First-principles data

formula; symmetry; measured; method; remark; result
wurtzite CdTe; -; CdTe (F-43m): highest zone-centre phonon 141 cm⁻¹ (Raman scattering); DFT (r2SCAN); without LO-TO splitting; top optical phonon 143 cm⁻¹
cubic gold vanadium telluride Au3VTe4; P-43m, No. 215; -; DFT (r2SCAN); -; volume 30.5 Å³ per atom
tetragonal Zr-Ti-Mg-Ag compound Zr6Ti4MgAg; I4/mmm, No. 139; -; optB86b-vdW; doubtful: it includes the strain energy of another functional's geometry; energy of formation 0.00 eV per atom
tetragonal YScCu2O2S2; P4mm, No. 99; -; r2SCAN+D3(BJ)-ATM; -; energy of formation -2.22 eV per atom
monoclinic Ag2CaSiSSe3; Cm, No. 8; -; DFT (LDA); doubtful: it includes the strain energy of another functional's geometry; energy of formation -0.68 eV per atom
tetragonal rubidium telluride Rb2Te; P4/nmm, No. 129; -; DFT (r2SCAN); -; energy of formation -1.16 eV per atom
Fe5Co; Cmmm; -; PET-OMat-S (machine-learned potential); -; lowest optical phonon at the zone centre (negative if imaginary) 168.4 cm⁻¹
tetragonal Ga3BP4; P-4m2, No. 115; -; DFT (r2SCAN); -; energy of formation -0.35 eV per atom